Calculated properties

Bi12TiO20 in I23 / AM05 / elastic stiffness coefficient c33: 112 GPa / elastic stiffness coefficient c44: 22.6 GPa / elastic stiffness coefficient c66: 22.6 GPa [measured: C44 = 25 GPa (295 K, piezoelectric resonance)]
scheelite-type barium molybdate(VI) / r2SCAN+D3 / elastic stiffness coefficient c33: 88.2 GPa / elastic stiffness coefficient c44: 29.6 GPa / elastic stiffness coefficient c66: 36.2 GPa
Eu in Im-3m / BLYP / elastic stiffness coefficient c33: 16.6 GPa / elastic stiffness coefficient c44: 16.0 GPa / elastic stiffness coefficient c66: 16.0 GPa
LiIn in Fd-3m / r2SCAN+D4 / elastic stiffness coefficient c33: 51.1 GPa / elastic stiffness coefficient c44: 39.1 GPa / elastic stiffness coefficient c66: 39.1 GPa [measured: C44 = 26.36 GPa (single crystal, 293 K, ultrasonic)]
Co3O4 in Fd-3m / vdW-DF-cx / elastic stiffness coefficient c33: 317 GPa / elastic stiffness coefficient c44: 87.7 GPa / elastic stiffness coefficient c66: 87.7 GPa
3C-carborundum in F-43m / BLYP / elastic stiffness coefficient c33: 378 GPa / elastic stiffness coefficient c44: 236 GPa / elastic stiffness coefficient c66: 236 GPa [measured: C44 = 252 GPa (β (zincblende))]
Nb4AlC3 MAX phase / vdW-DF-cx / elastic stiffness coefficient c33: 358 GPa / elastic stiffness coefficient c44: 169 GPa / elastic stiffness coefficient c66: 156 GPa
karrooite (magnesium dititanate) / optB88-vdW / elastic stiffness coefficient c33: 251 GPa / elastic stiffness coefficient c44: 76.3 GPa / elastic stiffness coefficient c66: 51.9 GPa
α-tin(II) selenide / r2SCANh / elastic stiffness coefficient c33: 29.2 GPa / elastic stiffness coefficient c44: 29.4 GPa / elastic stiffness coefficient c66: 16.1 GPa
A15 V3Ge in Pm-3n / vdW-DF3-opt2 / elastic stiffness coefficient c33: 247 GPa / elastic stiffness coefficient c44: 49.1 GPa / elastic stiffness coefficient c66: 49.1 GPa [measured: C44 = 69.55 GPa (A15, single crystal, 298 K)]
barium magnesium tetrafluoride (BaMgF4) in Cmc2_1 / rev-vdW-DF2 / elastic stiffness coefficient c33: 95.9 GPa / elastic stiffness coefficient c44: 23.0 GPa / elastic stiffness coefficient c66: 31.3 GPa
filled skutterudite LaFe4Sb12 / BEEF-vdW / elastic stiffness coefficient c33: 178 GPa / elastic stiffness coefficient c44: 44.7 GPa / elastic stiffness coefficient c66: 44.7 GPa